{"formula": "beta-GeS2", "sg": "P21/c", "xc": "DFT (PBE)", "remark": "it relaxed far from the starting structure", "volume [Å³/atom]": 31.8, "experiment": "volume 25.78 Å³/atom (diffraction)"}
{"formula": "rock-salt SnTe", "sg": "Fm-3m", "xc": "PET-OMATPES (a learned potential that was trained on r2SCAN), at its own relaxed structure and not DFT's", "volume [Å³/atom]": 32.4, "experiment": "volume 31.11 Å³/atom (diffraction)"}
{"formula": "Ti2CS", "sg": "P63/mmc", "xc": "LAK", "volume [Å³/atom]": 12.8, "experiment": "volume 12.49 Å³/atom (diffraction)"}
{"formula": "TlHgCl3", "sg": "Pnma", "xc": "B3LYP", "remark": "it relaxed far from the starting structure", "volume [Å³/atom]": 35.5}
{"formula": "LBO (LiB3O5)", "sg": "Pna21", "xc": "optB88-vdW", "volume [Å³/atom]": 9.0, "experiment": "volume 9.09 Å³/atom (98 K, diffraction)"}
{"formula": "RbScSe2O6", "sg": "P63mc", "xc": "rev-vdW-DF2", "volume [Å³/atom]": 16.6, "experiment": "volume 16.57 Å³/atom (298 K, diffraction)"}
{"formula": "CdBi2S4", "sg": "C2/m", "xc": "revPBE+D3", "volume [Å³/atom]": 23.4}
{"formula": "AuCd-type PtMo", "xc": "rev-vdW-DF2", "volume [Å³/atom]": 15.2}
{"formula": "CsCl-type AuTm", "xc": "DFT (PBE)", "volume [Å³/atom]": 22.4, "experiment": "volume 21.73 Å³/atom (diffraction)"}
{"formula": "MoPt2-type Pt2V", "xc": "PET-OMat (a learned potential that was trained on PBE), at its own relaxed structure and not DFT's", "volume [Å³/atom]": 14.7, "experiment": "volume 14.39 Å³/atom (diffraction)"}
{"formula": "zinc-blende CdS", "xc": "MS2", "volume [Å³/atom]": 25.2, "experiment": "volume 24.81 Å³/atom (diffraction)"}
{"formula": "Pb3Sc5", "sg": "P63/mcm", "xc": "r2SCAN meta-GGA", "volume [Å³/atom]": 24.2, "experiment": "volume 23.90 Å³/atom (diffraction)"}
{"formula": "phenacite-type WLi2O4", "xc": "DFT-LDA", "volume [Å³/atom]": 12.7, "experiment": "volume 13.61 Å³/atom (diffraction)"}
{"formula": "Ta2Ca2O7", "sg": "C2", "xc": "r2SCAN+rVV10", "volume [Å³/atom]": 12.8, "experiment": "Ta2Ca2O7 (Fd-3m): volume 12.67 Å³/atom (diffraction)"}
{"formula": "β-FeNaO2", "xc": "MS2", "volume [Å³/atom]": 13.4, "experiment": "volume 13.60 Å³/atom (diffraction)"}
{"formula": "ZnNa2Ge2S6", "sg": "Cc", "xc": "revPBE+D3", "volume [Å³/atom]": 22.0, "experiment": "volume 22.68 Å³/atom (293 K, diffraction)"}
{"formula": "AuCu3-type Pt3Lu", "xc": "vdW-DF3-opt2", "volume [Å³/atom]": 16.7, "experiment": "volume 16.33 Å³/atom (diffraction)"}
{"formula": "δ-MoN", "sg": "P63mc", "xc": "revPBE", "volume [Å³/atom]": 10.2, "experiment": "volume 10.01 Å³/atom (diffraction)"}
{"formula": "B1 AgCl", "xc": "rVV10", "volume [Å³/atom]": 21.9, "experiment": "volume 21.33 Å³/atom (diffraction)"}
{"formula": "GdN", "sg": "Fm-3m", "xc": "AM05", "volume [Å³/atom]": 14.9, "experiment": "volume 15.62 Å³/atom (diffraction)"}
{"formula": "VPbO3Cl", "sg": "Pnma", "xc": "RPBE", "remark": "it relaxed far from the starting structure", "volume [Å³/atom]": 23.0}
{"formula": "Rb2CO3", "sg": "P21/c", "xc": "rVV10", "volume [Å³/atom]": 17.7, "experiment": "volume 17.98 Å³/atom (diffraction)"}
{"formula": "rock-salt YS", "sg": "Fm-3m", "xc": "PBE0", "volume [Å³/atom]": 20.8, "experiment": "volume 20.65 Å³/atom (diffraction)"}
{"formula": "orthorhombic CdCu2GeS4", "xc": "B3LYP", "volume [Å³/atom]": 21.2, "experiment": "volume 19.85 Å³/atom (diffraction)"}